[DFT (PBEsol)] rhombohedral NaTiNBr (R3m), point defect S_Br, 14.3% S: DOS near EF (about ±0.4 eV) = 0.429 states/eV per atom, degree of spin polarisation around EF = 9.47 %, total magnetization of the cell = 1.326 μ_B, max. atomic spin moment ms = 0.250 μ_B
[DFT (PBEsol)] orthorhombic Ti₂CrN₃ (Immm): DOS near EF (about ±0.4 eV) = 0.399 states/eV per atom, degree of spin polarisation around EF = -10.34 %, max. atomic spin moment ms = 1.766 μ_B
[GFN1-xTB (tight binding)] hexagonal TiMoS₂Se₂ (P6̄m2), point defect Sc_Ti, 1 in 4: DOS near EF (about ±0.4 eV) = 0.538 states/eV per atom
[r2SCAN+SOC] tetragonal YScCo₄B₄ (P4/mmm): DOS near EF (about ±0.4 eV) = 0.407 states/eV per atom
[r2SCAN meta-GGA] Heusler TiRu2Al (Fm-3m) (remark: doubtful): DOS near EF (about ±0.4 eV) = 0.711 states/eV per atom
[r2SCAN meta-GGA] rhombohedral ScNbC₂ (R3̄m): DOS near EF (about ±0.4 eV) = 0.154 states/eV per atom
[r2SCAN meta-GGA] B1 VC, point defect Zr_V, 1 in 16: DOS near EF (about ±0.4 eV) = 0.519 states/eV per atom
[LAK] Co (Fm-3m): DOS near EF (about ±0.4 eV) = 0.582 states/eV per atom, degree of spin polarisation around EF = -63.37 %, max. atomic spin moment ms = 1.889 μ_B [measured: Co (cubic close-packed (fcc), nanocrystalline, Fm-3m): ordered moment = 1.8 μB (film, 21.6 nm, for Co, 300 K, SQUID magnetometry)]
[r2SCAN meta-GGA] monoclinic Ta₅NbC₆ (C2/m): DOS near EF (about ±0.4 eV) = 0.297 states/eV per atom
[r2SCAN meta-GGA] La2B3C (Amm2): DOS near EF (about ±0.4 eV) = 0.426 states/eV per atom
[r2SCAN meta-GGA] rhombohedral Ti₅CN₄ (R3̄m): DOS near EF (about ±0.4 eV) = 0.378 states/eV per atom
[r2SCAN+rVV10] tetragonal ordered Ti₃Ga₀.₅Al₀.₅C (P4/mmm): DOS near EF (about ±0.4 eV) = 0.621 states/eV per atom
[SCAN] monoclinic ZrPdNi₂Si₄ (Pm): DOS near EF (about ±0.4 eV) = 0.390 states/eV per atom
[DFT (PBEsol)] tetragonal Co₂B (I4/mcm), point defect Pd_Co, 25% Pd: DOS near EF (about ±0.4 eV) = 1.035 states/eV per atom, degree of spin polarisation around EF = -55.45 %, max. atomic spin moment ms = 1.076 μ_B
[DFT (PBEsol)] monoclinic NbV₃Se₈ (C2/m): DOS near EF (about ±0.4 eV) = 0.580 states/eV per atom, degree of spin polarisation around EF = 30.33 %, max. atomic spin moment ms = 1.143 μ_B
[PBE+D3(BJ)] trigonal TaWS₃Se (P3m1), point defect Sb_S (site 2 of 3), 1 in 12 (remark: doubtful): DOS near EF (about ±0.4 eV) = 0.470 states/eV per atom
[DFT (PBEsol)] orthorhombic ordered Ta₀.₅Nb₀.₅As₀.₅P₀.₅ (Imm2), point defect Sn_As, 20% Sn: DOS near EF (about ±0.4 eV) = 0.308 states/eV per atom
[TPSS] CdSnAs2 (R-3m): DOS near EF (about ±0.4 eV) = 0.513 states/eV per atom
[DFT-LDA] CdI2-type FeBr₂, point defect Sb_Fe, 11.1% Sb: DOS near EF (about ±0.4 eV) = 0.641 states/eV per atom, degree of spin polarisation around EF = -99.77 %, total magnetization of the cell = 31 μ_B, max. atomic spin moment ms = 3.271 μ_B
[DFT (PBE)] trigonal TaMo₃CN₃ (P3m1): DOS near EF (about ±0.4 eV) = 0.344 states/eV per atom
[PW91] hexagonal Mg₂In (P6̄2m), point defect Au_Mg (12-fold site), 16.7% Au: DOS near EF (about ±0.4 eV) = 0.382 states/eV per atom
[SCAN] L21 NbRu₂Al, point defect Nb_Ru×, 32-atom cell: DOS near EF (about ±0.4 eV) = 0.317 states/eV per atom
[DFT (PBEsol)] orthorhombic ordered Zr₀.₅Ti₀.₅Si (Pmc2₁), point defect Nb_Zr (site 2 of 2), 12.5% Nb: DOS near EF (about ±0.4 eV) = 0.380 states/eV per atom
[DFT (PBEsol)] rhombohedral Hf₈C₅ (R3̄m), point defect Ti_Hf (3-fold site), 1 in 16: DOS near EF (about ±0.4 eV) = 0.414 states/eV per atom